Calculated properties

| Compound | Symmetry | Case | experiment | Theory | Remark | Result |
|---|---|---|---|---|---|---|
| Cd4Hg2S3Se3 | Pmm2 | In substituting for Cd (site 4 of 4), 1 in 8 | - | r2SCAN | - | calculated width of the largest electronic gap close to EF 0.438 eV; calculated electronic gap between occupied and empty levels 0.000 eV |
| NiCr2TiO6 | R3 | Zr substituting for Ti, 1 in 4 | - | evGW0@r2SCAN | - | calculated width of the largest electronic gap close to EF 3.498 eV; calculated electronic gap between occupied and empty levels 3.498 eV |
| RbMgBi | P4/nmm, no. 129 | Sb_Bi defect, 1 in 8 | - | TM | - | calculated width of the largest electronic gap close to EF 0.590 eV; calculated electronic gap between occupied and empty levels 0.590 eV |
| NaRhSe2 | R-3m | neutral Rh-on-Se antisite, 28-atom cell | - | HSE06 | doubtful | calculated width of the largest electronic gap close to EF 1.547 eV |
| KBaSb | P31m, no. 157 | Te_Sb defect (next to 3 Ba and 6 K), 1 in 18 | - | PBEsol | - | calculated width of the largest electronic gap close to EF 0.575 eV; calculated electronic gap between occupied and empty levels 0.000 eV |
| ordered BeHg0.5Zn0.5S2 | Cm, no. 8 | Zn_Be^0 defect (site 1 of 2), 32-atom cell | - | r2SCANh | - | calculated width of the largest electronic gap close to EF 2.797 eV; calculated electronic gap between occupied and empty levels 2.797 eV |
| ordered Mg0.125Zn0.875S0.5Se0.5 | Cm, no. 8 | I_S defect (site 2 of 4), 1 in 8 | - | GAM | doubtful: the cell may not be fully relaxed | calculated width of the largest electronic gap close to EF 1.955 eV |
| KAg3CdC6N6 | P312, no. 149 | V_Ag^0 defect, 34-atom cell | - | PBEsol | - | calculated width of the largest electronic gap close to EF 2.018 eV; calculated electronic gap between occupied and empty levels 0.175 eV |
| ordered In0.4Al0.6P0.6As0.4 | Imm2, no. 44 | - | - | HSE06 | - | calculated width of the largest electronic gap close to EF 1.988 eV; calculated electronic gap between occupied and empty levels 1.988 eV |
| Cs2NiBrCl5 | I4mm | I substituting for Cl (site 1 of 2), 5% I | - | HSE06 | - | calculated width of the largest electronic gap close to EF 1.180 eV; calculated electronic gap between occupied and empty levels 1.180 eV |
| Pb5CdSe3Te3 | P3m1, no. 156 | Se_Te^0 defect (site 1 of 3), 36-atom cell | - | HSE06 | - | calculated width of the largest electronic gap close to EF 0.988 eV; calculated electronic gap between occupied and empty levels 0.988 eV |
| YCuW2O8 | P2/c, no. 13 | Pb_Cu defect, 1 in 4 | - | HSE06 | - | calculated width of the largest electronic gap close to EF 1.632 eV; calculated electronic gap between occupied and empty levels 0.000 eV; net magnetic moment of the simulation cell (spin only) 1 μ_B; largest local magnetic moment (spin contribution) 0.173 μ_B |
| CuZn2GaTe4 | I-42m | Sb substituting for Te, 1 in 16 | - | HSE06 | - | calculated width of the largest electronic gap close to EF 1.425 eV; calculated electronic gap between occupied and empty levels 0.000 eV |
| HfZrN2O | I4mm, no. 107 | V_O^0 defect, 25-atom cell | - | HSE06 | - | calculated width of the largest electronic gap close to EF 1.422 eV; calculated electronic gap between occupied and empty levels 1.290 eV |
| AlB6N7 | C2, no. 5 | - | - | r2SCAN+SOC | - | calculated width of the largest electronic gap close to EF 4.523 eV; calculated electronic gap between occupied and empty levels 4.523 eV |
| Cd3Zn3S4Te2 | Cm, no. 8 | - | - | AM05 | - | calculated width of the largest electronic gap close to EF 0.468 eV; calculated electronic gap between occupied and empty levels 0.468 eV |
| Sc5GaN6 | C2/m, no. 12 | Zr_Sc defect (site 2 of 3), 1 in 15 | - | r2SCAN | - | calculated width of the largest electronic gap close to EF 0.811 eV; calculated electronic gap between occupied and empty levels 0.000 eV |
| ordered HgSe0.5Te0.5 | R3m, no. 160 | Se_i^0 defect, 32-atom cell | - | r2SCAN | - | calculated width of the largest electronic gap close to EF 0.252 eV; calculated electronic gap between occupied and empty levels 0.252 eV |
| MgCu2P2O8 | P1, no. 1 | V_Cu^0 defect (site 2 of 2), 26-atom cell | - | r2SCANh | - | calculated width of the largest electronic gap close to EF 3.542 eV; calculated electronic gap between occupied and empty levels 0.434 eV; net magnetic moment of the simulation cell (spin only) 1 μ_B; largest local magnetic moment (spin contribution) 0.845 μ_B |
| chalcopyrite cadmium silicon arsenide | - | Y_Cd defect, 1 in 8 | undoped CdSiAs2 (I-42d): band gap 1.6 eV | HSE06 | - | calculated width of the largest electronic gap close to EF 1.411 eV; calculated electronic gap between occupied and empty levels 0.000 eV |
| TiSn3S8 | R-3m, no. 166 | - | - | PBEsol | - | calculated width of the largest electronic gap close to EF 0.449 eV; calculated electronic gap between occupied and empty levels 0.449 eV |
| ordered Sn0.25Ge0.25Si0.5O2 | P2, no. 3 | - | - | vdW-DF3-opt2 | - | calculated width of the largest electronic gap close to EF 2.666 eV; calculated electronic gap between occupied and empty levels 2.666 eV |
| wurtzite-stannite Li2CdGeS4 | - | - | optical gap 3.15 eV (powder, direct, diffuse reflectance) | PBEsol | - | calculated width of the largest electronic gap close to EF 2.282 eV; calculated electronic gap between occupied and empty levels 2.282 eV |
| hexagonal lithium peroxide | - | - | optical gap 3.0 eV (powder, 295 K, UV/Vis diffuse reflectance) | LDA | - | calculated width of the largest electronic gap close to EF 2.189 eV; calculated electronic gap between occupied and empty levels 2.189 eV |